Calculated properties

Task: estimate the PBE result for Rh.
Answer: lattice constant a 3.839 Å, density 12.08 g/cm³ and mean distance to the nearest neighbour 2.715 Å
As measured, it has a = 3.8 Å (fcc, 298 K) and a density of 12.41 g/cm³ (ccp, 293 K).

Task: estimate the PET-MAD-S 1.6+D3(BJ) (machine-learned potential) result for CsCl-type RbI ((001)-plane biaxial strain: +2%) (remark: without LO-TO splitting).
Answer: highest zone-center phonon 63 cm⁻¹
As measured, RbI (Fm-3m) has a highest zone-centre phonon of 76 cm⁻¹ (film, far-infrared transmission).

Task: estimate the r2SCAN result for Cr3Si (space group Pm-3n).
Answer: density of states at the Fermi level 0.651 states/eV per atom, shear modulus (Hill average) 171.2 GPa, Young's modulus (Hill average) 423.7 GPa, elastic constant C11 528.1 GPa, elastic constant C12 138.7 GPa and elastic constant C44 157.2 GPa
As measured, it has a shear modulus of 137 GPa, a Young's modulus of 351 GPa, a C11 of 415.5 GPa (single crystal, ultrasonic wave speeds), a C12 of 98.7 GPa and a C44 of 128.7 GPa (single crystal, ultrasonic wave speeds).

Q: What does LDA give for ScIn2P2As (space group P-6m2)?
A: The formation energy is -0.24 eV per atom.

Task: estimate the HSE06 result for MoO2 (space group Fm-3m).
Answer: magnetic moment 0.67 μB per atom

Q: What does LDA give for MgCdSnGeO6 (space group R3)?
A: The calculated band gap is 1.61 eV.

Task: estimate the HSE06@PBE result for GeBi2Sb2Te7 (space group P-3m1) (+1% biaxial strain in the (0001) plane) (remark: doubtful: the step to a band edge, which was taken from another method's bands, may not hold here).
Answer: calculated smallest direct gap 0.377 eV

Task: estimate the PBE result for L12 AuCu3 (space group Pm-3m).
Answer: bulk modulus 140 GPa
In the lab, it shows a bulk modulus of 152 GPa.